Q: What does HSE06 give for NaBaCdSb in F-43m, #216?
A: The computed direct gap Eg,dir is 0.873 eV, the GH is 10.15 GPa, the isotropic Young's modulus in the Voigt–Reuss–Hill (VRH) scheme is 26.83 GPa, the elastic modulus C11 is 43.21 GPa, the elastic modulus C12 is 15.95 GPa and the elastic modulus C44 is 8.33 GPa.

Experiment gives unstrained GaN (P63mc) a volume of 11.52 Å³/atom (diffraction).
Q: What does N12 give for rock salt GaN in Fm-3m, #225 (+0.75% biaxial strain parallel to (110))?
A: The volume is 9.3 A^3/atom.

Task: estimate the GAM result for V4Pd4AgAu3 in C2.
Answer: magnetization M 0.00 Bohr magnetons per atom

Task: estimate the PBEsol+SOC result for UCo3 in R-3m, #166.
Answer: computed bandgap energy 0.00 eV

Task: estimate the rVV10 result for Hf2NbSnS8 in P2/m (+1% uniaxial strain along [001]).
Answer: N(E) within ~0.4 eV of EF 0.275 states/eV per atom, strain energy per atom 0.651 meV atom⁻¹ and uniaxial stress (+ tensile, − compressive) 1.009 GPa

Q: What does rev-vdW-DF2 give for Ge2SSe in Pmn21, #31 (under biaxial strain of +1.6% in the (010) plane, other dimensions fixed)?
A: The directional harmonic mean hole mass ⟨1/mh*⟩⁻¹ is 0.385 m_0, the strain energy per atom is 3.101 meV atom⁻¹ and the average in-plane normal stress (+ tensile, − compressive) is 1.480 GPa.

Q: What does r²SCAN0 give for Y2NbVO8 in I-4m2?
A: The computed bandgap energy is 6.09 eV.

Task: estimate the AM05 result for LaPtGe2Si in I4mm, #107.
Answer: ΔHf -0.84 eV atom⁻¹

Q: What does PBEsol give for In4Al2NAs5 in Pm, #6?
A: The ΔHf is -0.16 eV atom⁻¹.

Q: What does BLYP give for HfCuIr2Co2Al2 in P-4m2, #115 (+3% biaxial strain parallel to (001))?
A: The N(E) within ~0.2 eV of EF is 0.429 states/eV per atom.

Task: estimate the rVV10 result for HfSnSeTe3 in Pm, #6.
Answer: bulk modulus B 26 GPa

Q: What does PBEsol give for CoFeAs in F-43m, #216?
A: The N(E) within ~0.2 eV of EF is 1.208 states/eV per atom, the mean Fermi velocity ⟨vF⟩ is 2.689 10⁵ m/s, the spin polarization P close to the Fermi level is -60.29 % and the highest spin moment of any atom is 1.171 Bohr magnetons.